First-principles data

crystal	symmetry	theory	K0 [GPa]	lab value
WZrS4	P-6m2	PBE+D3(BJ)	54	-
rhombohedral CrO3V	R32, no. 155	MACE-MPA-0 (machine-learned potential)	205	-
monoclinic AuLiTe4	P2/c, no. 13	MACE-MPA-0 (machine-learned potential)	24	-
hexagonal HfSi2	P6_422, no. 181	PET-OMat-S (machine-learned potential)	131	-
L12 NiPd3	-	SevenNet-0 (machine-learned potential)	191	-
tetragonal In2NiSn	P4/mmm, no. 123	PET-OMat-S (machine-learned potential)	58	-
hexagonal NNb	P6_3mc, no. 186	DFT-PBE	226	NNb (hexagonal epsilon-NNb, P63/mmc): bulk modulus = 373.3 GPa (ceramic, 300 K, ultrasonic interferometry)
Co	Fd-3m	DFT (r2SCAN)	205	Co (P63/mmc): bulk modulus = 181.5 GPa